Calculated properties

DFT-PBE run on KLuS2 [R-3m], S(i)^0, periodic cell with 28 atoms finished: largest displacement of a host atom = 1.035 Å
MEAM (force field) run on MoPt2-type VPt2 [Immm], (001) face, 12.6 Å thick film finished: surface energy = 2.9 J m⁻²
PBE+D3(BJ) run on cubic BAs, (110) face, 16.9 Å thick film finished: ionization potential (IP) = 5.1 eV
rev-vdW-DF2 run on WTaSeTe3 [P3m1] finished: a = 3.538 Å, unit-cell edge length c = 13.79 Å
PBE+D3(BJ) run on GaAlAs2 [Cm], V(As)^0 (site 2 of 4), in-plane biaxial strain of -0.8%, (100) orientation (parent hexagonal {0001}), 32-atom simulation cell, elemental phases as reference (remark: doubtful: it includes the strain energy of another functional's geometry) finished: energy of formation = 3.4 eV
DFT-PBEsol run on GaAs [I-4m2], Fe(Ga), 1-in-16 doping, with +3% equibiaxial strain parallel to (001) finished: a = 4.127 Å, doped-site bond distance d_avg, averaged over the 4 nearest neighbours = 2.393 Å, change in cell volume per atom = -0.708 %
DFT-r2SCAN run on SbPO4 [P21/m], (010) face, 10.9 Å thick film finished: theoretical direct band gap = 4.194 eV
DFT-PBE run on KNa2AsO4 [I-42m], Si(As), 1 of 4 replaced finished: total spin moment m_s of the cell = 1 μ_B, largest single-site spin moment (m_max) = 0.200 μ_B
DFT-PBE run on LiSbSe2 [I41/amd] finished: theoretical band gap = 0.0 eV
SCAN run on zinc-blende AlP [F-43m], (110) face, 7.7 Å thick film finished: ionization potential (IP) = 6.1 eV
PW91 run on VSSe [P63mc] finished: electronic density of states near the Fermi level (within about 0.2 eV) = 0.787 states/eV per atom
PBE+D3 run on InSbTe3 [R3m], ultrathin sheet, 1-layer finished: theoretical band gap = 0.3 eV
DFT-PBEsol run on FeNiSi [Cmcm] (remark: not the ground state) finished: volume per atom = 11 Å³ per atom
DFT-PBE run on HfZr2TiO8 [Pm], Si(Ti), 1 of 4 replaced finished: theoretical largest energy gap near the Fermi level = 2.248 eV, theoretical highest occupied to lowest unoccupied eigenvalue gap = 2.248 eV
DFT-PBEsol run on rutile TiO2, (110) face, 6.4 Å thick film finished: electron affinity (EA) = 5.1 eV; vs experiment: TiO2 (rutile, P42/mnm): electron affinity = 4 eV (single crystal, derived from Au barrier height, assuming effective mass 9 m0, Au Schottky barrier)
DFT-PBE run on FeCoNi [Imm2] finished: electronic density of states near the Fermi level (within about 0.2 eV) = 1.071 states/eV per atom, Fermi-surface average of v_F = 2.553 10⁵ m/s, spin polarization near E_F = -71.62 %, largest single-site spin moment (m_max) = 2.538 μ_B
SevenNet-l3i5 (machine-learned potential) run on Ga3AlO6 [R3], V(O)^0 (site 2 of 2), relative to the pure elements, supercell of 40 atoms finished: energy of formation = 5.0 eV
DFT-r2SCAN run on Si6C5Ge [Pmm2], Ga(Si) (site 2 of 4), doped with 4.17% gallium finished: a = 3.115 Å, lattice constant b = 9.823 Å, unit-cell edge length c = 4.580 Å, doped-site bond distance d_avg, averaged over the 3 nearest neighbours = 1.994 Å, change in cell volume per atom = 0.409 %
DFT (LDA) run on Ca2ZnN2 [I4/mmm] finished: theoretical band gap = 0.6 eV; vs experiment: optical gap = 1.6 eV (roughly, an indirect gap, at 300 K, by diffuse reflectance, on a polycrystal)
HSE06@PBE run on SnO2 [P3121], (0001) face, 10.6 Å thick film finished: ionization potential (IP) = 8.9 eV; vs experiment: SnO2 (P42/mnm): ionisation energy = 8.6 eV
MS2 run on GeSb2Te4, ultrathin sheet finished: ionization potential (IP) = 4.8 eV
DFT-r2SCAN run on TiTaSi4 [F222], Ti(Ta)^0, periodic cell with 36 atoms finished: electronic density of states near the Fermi level (within about 0.4 eV) = 0.261 states/eV per atom
SevenNet-l3i5 (machine-learned potential) run on Zr4TaC5 [I4/mmm], (110) face, 6.9 Å thick film finished: surface energy = 1.8 J m⁻²
DFT-r2SCAN run on VMoB4 [Pmmm], neutral vanadium on the Mo site, periodic cell with 24 atoms finished: electronic density of states near the Fermi level (within about 0.4 eV) = 0.404 states/eV per atom